{"formula": "lead zirconate", "sg": "I4/m", "xc": "MS2", "harmonic average of the effective mass of holes over crystal directions [m0]": 1.144}
{"formula": "lanthanum scandate", "sg": "P3m1", "xc": "DFT-PBEsol", "lowest optical phonon frequency at Γ (imaginary shown as negative) [cm⁻¹]": 133.3}
{"formula": "AgHgAsS3", "sg": "Cc", "case": "(001) biaxial strain, ε = +1%", "xc": "DFT-PBE", "lattice constant a [Å]": 6.852, "cell parameter along the b axis [Å]": 11.63, "lattice constant c [Å]": 7.862, "mass per unit volume [g/cm^3]": 5.554, "⟨dNN⟩ [Å]": 2.380, "shortest center-to-vertex distance in the As coordination polyhedron [Å]": 2.288, "lab value": "AgHgAsS3 (Cc): a = 6.643, c = 7.732 Å (X-ray diffraction, on the paper's own axes); unstrained AgHgAsS3 (laffittite, Cc): density = 6.15 g/cm³ (calculated from lattice parameters, X-ray)"}
{"formula": "beta-silicon nitride", "case": "biaxially strained by +2.25% in the (11-20) plane, cell otherwise fixed", "xc": "DFT-PBEsol", "remark": "without LO-TO splitting", "highest-frequency Γ mode without LO–TO splitting [cm⁻¹]": 986, "lab value": "unstrained Si3N4 (P63/m): highest zone-centre phonon = 1047 cm⁻¹ (Raman)"}